Simulation summary

formula; symmetry; case; method; remark; result; experimental value
ordered Cs0.5Rb0.5H; P4/mmm; -; vdW-DF-C09; -; softest optical mode frequency at q = 0 (negative if unstable) 30.09 cm-1; -
CaMn2Se3; P-3m1; -; LDA; not the ground state; magnetic moment per atom 1.56 μB/atom; -
TiSiC2; P3m1; P3m1 order with 12% unlike pairs; r2SCAN; doubtful: it includes the strain energy of another functional's geometry; relative energy vs. P63mc ordering -54.40 meV per atom; -
rhombohedral BaTiO3; R3m; -; GW (G₀W₀@PBE); -; computed smallest valence-to-conduction band gap at the same k-point 4.215 eV; BaTiO3 (tetragonal, P4mm): smallest direct gap = 3.05 eV (single crystal, 298 K, from k^2 extrapolation, optical absorption edge)
VCr2Sn; Fm-3m; -; WC; doubtful; computed band gap 0.00 eV; -
Na2TaNbO6; Pmm2; under 3 GPa pressure; LAK; doubtful; electron band mass 0.49 m_0; -
Zn6GaAl3O12; Cm; [001] axis strained uniaxially by +2%; PBE0; -; computed band gap 3.89 eV; -
ZrTiNbN3; Imm2; ε_biax = -2.4% in the (001) plane, all other strains zero; PBEsol; -; "average nearest-neighbor distance 2.121 Å; minimum first-shell coordination distance d_min of Ti 2.076 Å; d_max from Ti to its first coordination shell 2.144 Å"; -
P2O3; Fd-3m; -; rev-vdW-DF2; -; atomic volume 16.6 Å3/atom; P2O3 (P21/m): volume = 16.60 Å³/atom (diffraction)
TiTa2W3; P2/m; (100) in-plane biaxial strain of -1.2%; PBE; -; "electronic density of states near the Fermi level (within about 0.2 eV) 0.981 states/eV per atom; strain energy 5.310 meV per atom; mean in-plane normal stress in the tension-positive convention -4.048 GPa"; -
GeHfO4; P63mc; -; r2SCAN; -; "density ρ 3.474 g cm⁻³; average nearest-neighbor distance 1.766 Å; a 5.974 Å; length of lattice vector c 9.748 Å; mean Hf-site bond distance (CN = 4) 1.922 Å"; -
Sr5Ge3H; I4/mcm; -; r2SCAN; doubtful: it includes the strain energy of another functional's geometry; enthalpy of formation -0.67 eV per atom; -
fcc Cu; -; -; RPBE; -; atomic volume 12.4 Å3/atom; volume = 11.81 Å³/atom (diffraction)
3C-SiC; F-43m; ε_biax = +3% in the (110) plane, all other strains zero; PBEsol+D3(BJ); -; "strain energy 31.87 meV per atom; mean in-plane normal stress in the tension-positive convention 16.05 GPa"; -
alpha-CsPbBr3; -; -; CHGNet 0.3.0 (machine-learned potential); -; atomic volume 43.8 Å3/atom; volume = 40.45 Å³/atom (diffraction)
VPt3; Pm-3m; -; revPBE; -; "electronic density of states near the Fermi level (within about 0.2 eV) 1.157 states/eV per atom; average Fermi velocity 2.492 10⁵ m/s; degree of spin polarisation around E_F 72.31 %; highest spin moment of any atom 1.438 μB"; VPt3 (phase not stated): ordered moment = 1 μB (for V, 1.7 K, atomically ordered)